AlInPt5 (space group P4/mmm)
functional: DFT (r2SCAN)
atomic volume: 16 Å³/atom

GaP (space group R-3m)
functional: DFT-PBE
atomic volume: 21 Å³/atom
measured: GaP (F-43m): volume = 20.24 Å³/atom (diffraction)

vanadium monosulfide (space group Cmcm)
functional: DFT-PBEsol
atomic volume: 13 Å³/atom
measured: VS (P63/mmc): volume = 14.21 Å³/atom (diffraction)

PdNiSi2 (space group P21), +0.5% biaxial strain in the (010) plane
functional: PET-OMAD-S (machine-learned potential)
atomic volume: 13 Å³/atom

CdZnGeSiO6 (space group R3), +2% uniaxial strain along [0001]
functional: DFT (r2SCAN)
atomic volume: 10 Å³/atom

PbGe (space group P63mc), -0.75% biaxial strain in the (11-20) plane
functional: PET-OMAD-S (machine-learned potential)
atomic volume: 31 Å³/atom

InBNP (space group P-6m2)
functional: optB86b-vdW
atomic volume: 17 Å³/atom

Hf2Li6O7 (space group C2/c)
functional: SevenNet-0+D3(BJ) (machine-learned potential)
atomic volume: 10 Å³/atom

Ga4Na9 (space group Cmcm), +3% biaxial strain in the (001) plane
functional: DFT-PBEsol
atomic volume: 27 Å³/atom

Co2TiZrSb2 (space group P-4m2)
functional: DFT (r2SCAN)
atomic volume: 18 Å³/atom

hexagonal antiperovskite Ba3NBi
functional: PET-OMat-S (machine-learned potential)
atomic volume: 36 Å³/atom

RuCo3Si4 (space group R3), -4.5% uniaxial strain along [1-100]
functional: DFT-PBEsol
atomic volume: 11 Å³/atom

Zn2SeTe (space group Pmn21)
functional: PBEsol+D3
atomic volume: 25 Å³/atom

CuMg4O5 (space group R-3m)
functional: MACE-MPA-0 (machine-learned potential)
atomic volume: 10 Å³/atom

Pd2GeSi (space group P21/m)
functional: PET-OMat-S (machine-learned potential)
atomic volume: 16 Å³/atom

SnZr2HfO8 (space group I-42m)
functional: DFT-PBEsol
atomic volume: 11 Å³/atom